crystal & space group & system & method & remark & result & measured \\
\hline
ordered Cd0.8Hg0.2Se & Imm2 & - & PET-OMat-S+D3(BJ) (machine-learned potential) & - & volume 28.9 Å³ per atom & - \\
Al2CoNi2Ti & Amm2 & V_Al^× (next to 4 Al, 4 Co, 4 Ni and 2 Ti), 24-atom supercell & DFT (PBEsol) & - & mean outward shift of the defect site's first shell of neighbours -0.004 Å; largest shift of a host atom 0.100 Å & - \\
BiSb3Sn2Te8 & Cm & ultrathin sheet, number of layers: 1 & revPBE & - & electron affinity 4.21 eV & - \\
HfO6Sr2Zr & P4/mbm & - & DFT (PBEsol) & - & volume 13.6 Å³ per atom & - \\
ordered Sb2Te1.25S1.75 & Pm & - & PET-MAD-S 1.6+D3(BJ) (machine-learned potential) & - & formation energy -0.25 eV per atom & - \\
COTi2 & R-3m & (11-20) slab, t_film = 4.5 Å & RPBE & - & density of states within about 0.2 eV of the Fermi level 0.456 states/eV per atom & - \\
Hf2VC3 & C2/m & (100) surface, 13.5 Å film & DFT (PBE) & - & computed band gap 0.00 eV & - \\
InO3Sc & C2/m & (100) slab, t_film = 5.7 Å & DFT-LDA & - & electron affinity 4.37 eV & - \\
HfTiN2 & P4/mmm & Nb substituting for Hf, 1 in 8 & DFT (PBEsol) & - & density of states within about 0.4 eV of the Fermi level 0.383 states/eV per atom & - \\
HfS4Sn & P3m1 & Cl_S (site 1 of 4), 1 of 16 replaced & DFT-LDA & doubtful & net spin moment of the cell 0.198 μB; largest spin moment on one atom 0.028 μB & - \\
ordered HgSe0.5Te0.5 & P3m1 & (11-20) slab, t_film = 6.9 Å & DFT (PBE) & - & ionization energy 5.38 eV & - \\
Cd2HfO6Zr & R3 & Zr_Cd^× (site 2 of 2), 30-atom host supercell, chemical potentials taken from the elemental phases & DFT (PBE) & - & formation energy -3.32 eV & - \\
W3Ge2Si4 & C2/m & (100) surface, 11.8 Å film & DFT-LDA & - & density of states within about 0.2 eV of the Fermi level 0.418 states/eV per atom & - \\
PbSeSnTe & R3m & (11-20) slab, t_film = 6.7 Å & DFT (PBE) & - & surface energy 0.34 J/m² & - \\
Ta2NbGe6 & C222 & - & DFT (PBE) & - & lattice constant a 5.003 Å; lattice constant b 8.664 Å; lattice constant c 6.816 Å; density 10.01 g/cm³; mean distance to the nearest neighbour 2.686 Å; shortest distance between two atoms 2.680 Å & - \\
PtSSe & P3m1 & O_i^×, 36-atom supercell & r2SCAN+D3(BJ) & - & largest shift of a host atom 0.295 Å & - \\
Cl8I3Sb & P-1 & - & PBE+D3(BJ) & - & formation energy -0.64 eV per atom & - \\
hexagonal Na3P & - & - & HSE06@PBE & - & computed widest gap near the Fermi level 1.080 eV; computed gap between filled and empty levels 1.080 eV & - \\
CHfNTi & R-3m & - & MACE-MPA-0 (machine-learned potential) & - & shear modulus (Hill average) 176.0 GPa; Young's modulus (Hill average) 431.3 GPa; elastic constant C11 490.6 GPa; elastic constant C12 141.0 GPa; elastic constant C13 151.0 GPa; elastic constant C33 490.1 GPa & - \\
zinc-blende CSn & - & (110) slab, hydrogen-terminated film, 8.9 Å thick & PBE0@PBE & - & computed band gap 3.17 eV & - \\
GeHfO8SnW & Imm2 & - & DFT (PBE) & doubtful: it includes the strain energy of another functional's geometry & formation energy -2.07 eV per atom & - \\
GeO4Zr & C2/m & (100) slab, t_film = 5.6 Å & r2SCAN meta-GGA & - & ionization energy 6.76 eV & - \\
GeSiTa & Cm & - & DFT (PBEsol) & - & density of states within about 0.4 eV of the Fermi level 0.284 states/eV per atom & - \\
Al5GaP6 & Pmm2 & - & DFT (PBE) & - & formation energy -0.59 eV per atom & - \\
Al3As3Ga2InP3 & Cm & - & revPBE+D3(BJ) & - & volume 22.0 Å³ per atom & - \\
ordered In0.5Ga0.5Sb & P3m1 & (11-20) slab, t_film = 4.5 Å & RPBE & - & electron affinity 3.60 eV & - \\
CaI2 & P-3m1 & - & PBE+D3(BJ) & - & lattice constant a 4.434 Å; lattice constant c 6.924 Å; density 4.140 g/cm³; mean distance to the nearest neighbour 3.119 Å; mean distance from Ca to its 6 nearest neighbours 3.119 Å & a = 4.48, c = 6.96 Å (diffraction), density = 3.96 g/cm³ (hexagonal) \\
TiMoC2 & R-3m & (11-20) surface, 7.6 Å film & r2SCAN meta-GGA & - & mean distance to the nearest neighbour 2.086 Å; distance between the film's outermost nuclei 6.177 Å; shortest distance between two atoms 2.007 Å & - \\
orthorhombic MnP & - & (001) slab, t_film = 11.7 Å & DFT-LDA & - & work function 5.13 eV & - \\
BiSbSeTe2 & R3m & sheet, 3 layers & PET-OMAD-S+D3(BJ) (machine-learned potential) & - & cleavage energy 0.78 J/m² & - \\
zinc-blende CdO & - & (110) slab, t_film = 10.6 Å & DFT-LDA & - & surface energy 0.98 J/m² & CdO (Fm-3m): mean surface energy = 0.5 J/m² (rough surface enthalpy from heat of dissolution of powder, heat of solution calorimetry) \\
Cs2Se3 & Cmc2_1 & (100) slab, t_film = 4.1 Å & DFT (PBEsol) & - & computed smallest direct gap 1.480 eV & - \\